DFT results

PET-MAD-S 1.6 (machine-learned potential) predicts that MgTaIr₂ (No. 47) has a volume per atom of 15.6 Å3/atom. r²SCAN+rVV10 predicts that ScGaN₂ (No. 166) has a volume per atom of 10.4 Å3/atom. PBEsol gives SnSi₆C (No. 6) a volume per atom of 18.3 Å3/atom. PET-OMAD-S (machine-learned potential) gives infinite-layer SrCuO2 (P4/mmm) (+2.25% uniaxial strain along [100]) a volume per atom of 13.0 Å3/atom. r2SCAN predicts that Zr₄PdZn (No. 123) has a volume per atom of 20.1 Å3/atom. vdW-DF predicts that Na₃VO₄ (No. 215) has a volume per atom of 15.7 Å3/atom. PET-MAD-S 1.6 (machine-learned potential) gives 3C-SiC (F-43m) a volume per atom of 10.3 Å3/atom. Experimentally, it has a volume of 10.35 Å³/atom (diffraction). r²SCAN+D3(BJ) gives N₂O (No. 62) (P = 1 GPa) a volume per atom of 13.6 Å3/atom. HSE06 gives TiAu₄ (No. 87) a volume per atom of 16.9 Å3/atom. vdW-DF2 predicts that MgCdZn2O4 (Pmm2) has a volume per atom of 13.9 Å3/atom. LDA gives In4AsSb3 (P3m1) a volume per atom of 32.2 Å3/atom. PET-OMat-S (machine-learned potential) gives Ba₂H₃Br (No. 164) a volume per atom of 22.4 Å3/atom. When it is measured, the volume is 21.56 Å³/atom (diffraction). N12 predicts that Si₃P₄ (No. 159) has a volume per atom of 19.5 Å3/atom. r2SCAN gives MgWS₄ (No. 13) (biaxial ε∥ = -1.5%, (100) plane) a volume per atom of 20.2 Å3/atom. r2SCAN predicts that ScHfTi₂O₄ (No. 10) has a volume per atom of 10.5 Å3/atom. r2SCAN gives double perovskite Ba₂InTaO₆ a volume per atom of 14.3 Å3/atom.